DFT results

rigid-ion Morse (force field) predicts that rock-salt BaO (space group Fm-3m) has a shear modulus (Hill average) of 29.22 GPa, a Young's modulus (Hill average) of 74.94 GPa, an elastic constant C11 of 137.9 GPa, an elastic constant C12 of 17.12 GPa and an elastic constant C44 of 17.12 GPa. When it is measured, the shear modulus is 36 GPa (cubic, single crystal, 298 K, Hill average from single-crystal moduli), the C11 is 126.14 GPa (rock salt, 298 K), the C12 is 50 GPa (experimental value quoted from Madelung's handbook) and the C44 is 34.4 GPa (rocksalt).
PBE gives monoclinic Ga₄AlP₅ (space group Cm) (-1% biaxial strain parallel to (001)) a volume of 20.6 Å³ per atom.
RPBE gives tetragonal CoAl₂ (space group I4/mmm) a lowest optical phonon at the zone centre (negative if imaginary) of 231.4 cm⁻¹.
PBE gives orthorhombic KAuO₂ (space group Cmcm) (remark: doubtful) a hole mass (harmonic mean over directions) of 2.392 m_e.